PbMgTeO6 (P-31c) | r²SCAN+rVV10 | net magnetic moment 0.00 μB/atom
KBa14GdNi16O32 (Pm) | r²SCAN+U | bulk modulus 70 GPa
GdCu8Cd3Ge4AsTe4Se11 (Pm) | r²SCAN+rVV10 | density 5.93 g/cm³ | energy above competing phases 76 meV/atom | cohesive energy 3.51 eV/atom
Ba3SnSi3Se (Cc), point defect v_Se[0], Se-rich | r²SCAN+rVV10 | formation energy 4.47 eV
Zr2TiO6 (P42/mnm) | HSE06 hybrid DFT | theoretical band gap 4.20 eV
Hf4MnOs2Ir (P4/mmm) | r2SCAN meta-GGA | formation energy -0.68 eV/atom
LiCa7Te8F48 (R3m) | r²SCAN0 (remark: the magnetic order is undecided) | net magnetic moment 0.02 μB/atom
KTaN2 (R-3m) | HSE06 hybrid DFT | theoretical least direct gap 2.89 eV | theoretical band gap with spin-orbit coupling 2.00 eV; vs observed: KTaN2 (Pbca): band gap = 2.5 eV (powder, diffuse reflectance)
Zr5Ag2Sb (I4/mcm) | r²SCAN+rVV10 | bulk modulus 112 GPa
BaCoGa6 (P4/mmm) | r2SCAN meta-GGA | shear modulus 34 GPa | Young's modulus 86 GPa
betaII-Li2CoSiO4 | r²SCAN+U | formation energy -2.45 eV/atom
Ba4Sc3TcO12 (Im-3m) | r2SCAN meta-GGA | shear modulus 85 GPa | Young's modulus 212 GPa